First-principles data

Task: estimate the rev-vdW-DF2 result for As2B3GaN2 (Pmm2, No. 25) (under 8 GPa).
Answer: volume 12 Å³/atom

Q: What does r²SCAN give for AgInPt6 (P4/mmm, No. 123) (+2% biaxial strain parallel to (110), zero out-of-plane strain)?
A: The mean distance to the nearest neighbour is 2.834 Å, the shortest distance from Ag to its first shell of neighbours is 2.834 Å and the longest distance from Ag to its first shell of neighbours is 2.890 Å.

Task: estimate the r²SCAN result for PbZrO3 (P4mm).
Answer: hole mass (harmonic mean over directions) 0.604 m_e

Task: estimate the HSE03 result for Ba2O6TiZr (Fm-3m, No. 225) (+2% isotropic strain within the (001) plane).
Answer: calculated band gap 3.5 eV
Experimentally, unstrained Ba2O6TiZr (alloy, Pm-3m) has a band gap of 3.3 eV (diffuse reflectance).

Q: What does PBE+D3(BJ) give for MoReS2Te2 (P-6m2, No. 187)?
A: The lattice constant a is 3.248 Å, the lattice constant c is 12.98 Å, the density is 8.424 g/cm³ and the mean distance to the nearest neighbour is 2.566 Å.

Q: What does PET-MAD-S 1.6 (machine-learned potential) give for C4Ti5W3 (R3m, No. 160) (+0.5% isotropic strain within the (0001) plane)?
A: The energy relative to the unstrained cell is 0.758 meV/atom and the mean in-plane stress, positive in tension is 1.882 GPa.

Task: estimate the GLLB-SC result for B1 INa (+0.8% isotropic strain within the (110) plane).
Answer: calculated smallest direct gap 6.677 eV
When unstrained INa (Fm-3m) is measured, the band gap is 5.9 eV (at an uncertain temperature).

Task: estimate the rSCAN result for CuAu-type As2GaIn.
Answer: lowest optical phonon at the zone centre (negative if imaginary) 48.94 cm⁻¹

Q: What does LDA give for AsBaPZn2 (P3m1, No. 156)?
A: The volume is 22 Å³/atom.

Task: estimate the PBE result for TeTi (Fm-3m, No. 225) (remark: not the ground state).
Answer: formation energy -0.3 eV/atom

Q: What does PBEsol give for GeIn8O16Si (P-1, No. 2) (under 6 GPa)?
A: The electron effective mass is 0.21 m_e.

Task: estimate the r²SCAN result for InN4Y3 (I4/mmm, No. 139).
Answer: volume 14 Å³/atom